orthorhombic Nb2MoAl in Ama2
functional: HSE06
formation energy: -0.24 eV/atom

Zr2CuP in Amm2
functional: r²SCAN+rVV10
formation energy: -0.96 eV/atom

tetragonal CaCuTeF in P4/nmm
functional: PBEsol+D3(BJ)
formation energy: -1.90 eV/atom

tetragonal FrRbK2OCl2 in I4mm
functional: HSE06
formation energy: -1.58 eV/atom

trigonal copper indium sulfide in P3m1
functional: r²SCAN
formation energy: -0.58 eV/atom
experimental value: CuInS2 (I-42d): formation enthalpy = -221.7 kJ/mol, or -0.5744 eV/atom

monoclinic BiSb3S4Te2 in Cm
functional: r²SCAN+rVV10
remark: doubtful: it includes the strain energy of another functional's geometry
formation energy: -0.30 eV/atom

LaScS2 in R-3m
functional: r²SCAN
formation energy: -2.27 eV/atom

tetragonal CsRbCaBr4 in I4mm
functional: PET-MAD-S 1.6 (machine-learned potential)
formation energy: -2.28 eV/atom

Li2Lu2STe3 in C2
functional: MACE-MPA-0 (machine-learned potential)
formation energy: -1.21 eV/atom

trigonal Sn4S5Te3 in P3m1
functional: r²SCAN+D3(BJ)
formation energy: -0.36 eV/atom

trigonal BaInBi in P3m1
functional: rSCAN
formation energy: -0.74 eV/atom

orthorhombic HfIrPtAu in Pmmm
functional: HSE06
formation energy: -0.84 eV/atom

Ga5P4As in R3m
functional: LDA
formation energy: -0.40 eV/atom

trigonal Zr3V2NbN6 in P3m1
functional: HSE06
remark: doubtful: it includes the strain energy of another functional's geometry
formation energy: -1.37 eV/atom

Pt5Ag in Cmmm
functional: SCAN+rVV10
remark: doubtful: it includes the strain energy of another functional's geometry
formation energy: 0.02 eV/atom

orthorhombic CaSc2PdPt in Cmcm
functional: PBEsol
formation energy: -0.79 eV/atom

tetragonal Li2BaSnO4 in I-42m
functional: MACE-MPA-0 (machine-learned potential)
formation energy: -2.14 eV/atom

ZrTiZn4 in Pmmm
functional: r²SCAN
formation energy: -0.27 eV/atom

trigonal MgLaNi2P2 in P-3m1
functional: LDA
formation energy: -0.97 eV/atom

orthorhombic Mg2PdGa3 in Pmm2
functional: rMS-RPBEl
remark: doubtful: it includes the strain energy of another functional's geometry
formation energy: -0.38 eV/atom

orthorhombic Hf2NbTiN2 in Amm2
functional: HSE06
remark: doubtful: it includes the strain energy of another functional's geometry
formation energy: -1.24 eV/atom

orthorhombic Ba3La in Cmmm
functional: MS1
formation energy: 0.14 eV/atom

thortveitite-type indium disilicate
functional: r²SCAN
formation energy: -2.51 eV/atom

Ir4Tl4AlB in C2/m
functional: r²SCAN
formation energy: 0.01 eV/atom